Ta6NbSbN8O8 (P1)
functional: r²SCAN
remark: doubtful
hole mass (harmonic mean over directions): 2.193 m_e

3R-tungsten disulfide (R3m), two-dimensional crystal, 1 monolayer
functional: r²SCAN
ionization potential: 5.93 eV
observed: WS2 (R3m): ionisation energy = 5.74 eV (film, 1 layer)

rock-salt ScP (Fm-3m), (001) surface, 10.6 Å film
functional: r²SCAN
remark: doubtful: it includes the strain energy of another functional's geometry
surface energy: 0.83 J/m²

Mg2Ge3O8 (C2/m), (100) surface, 4.9 Å film
functional: PBE+D3(BJ)
remark: doubtful: it includes the strain energy of another functional's geometry
surface energy: 1.28 J/m²

elpasolite cesium silver indium chloride
functional: HSE06@PBE
theoretical band gap: 2.36 eV

InGaS2 (P6_3mc), Co substituting for In, 1 of 8 replaced
functional: PBE+D3(BJ)
net spin moment of the cell: 2.001 μB
largest spin moment on one atom: 1.686 μB

Mg3BrCl5, sheet
functional: PW91
ionization potential: 7.98 eV

TaNb (Cmme), (010) slab, d_slab = 4.7 Å
functional: GGA-PBE
surface energy: 2.24 J/m²

Nb2AsP (Imm2), (010) slab, d_slab = 10.1 Å
functional: GGA-PBE
density of states within about 0.2 eV of the Fermi level: 0.535 states/eV per atom

In5P2As3 (R3m), (11-20) slab, d_slab = 6.5 Å
functional: GGA-PBE
theoretical band gap: 0.62 eV
observed: In5P2As3 (alloy, F-43m): band gap = 0.79 eV (film, 77 K, photoluminescence)

W3GeSi5 (Fmm2), (010) slab, d_slab = 20.7 Å
functional: GGA-PBE
mean distance to the nearest neighbour: 2.574 Å
distance between the film's outermost nuclei: 18.58 Å
shortest distance between two atoms: 2.514 Å

rock-salt indium nitride (Fm-3m), (001) slab, d_slab = 9.3 Å
functional: r2SCAN+D4
remark: doubtful: it includes the strain energy of another functional's geometry
surface energy: 1.19 J/m²

ReMo2O9 (P-3m1)
functional: LDA
theoretical band gap: 0.00 eV

ReW2MoTe8 (Pm)
functional: PBE+D3(BJ)
remark: doubtful: the cell and its end members may not have kept one structure
energy of mixing from W3MoTe8 and Re3MoTe8 in the Pm structure: -1.135 meV/atom

Bi3SbTe6 (Cm), two-dimensional crystal, 3L
functional: rVV10
remark: doubtful
electron affinity: 4.81 eV

Pd3P2S8 (palladium thiophosphate) (P-3m1)
functional: LDA
theoretical band gap: 1.29 eV
observed: band gap = 2.2 eV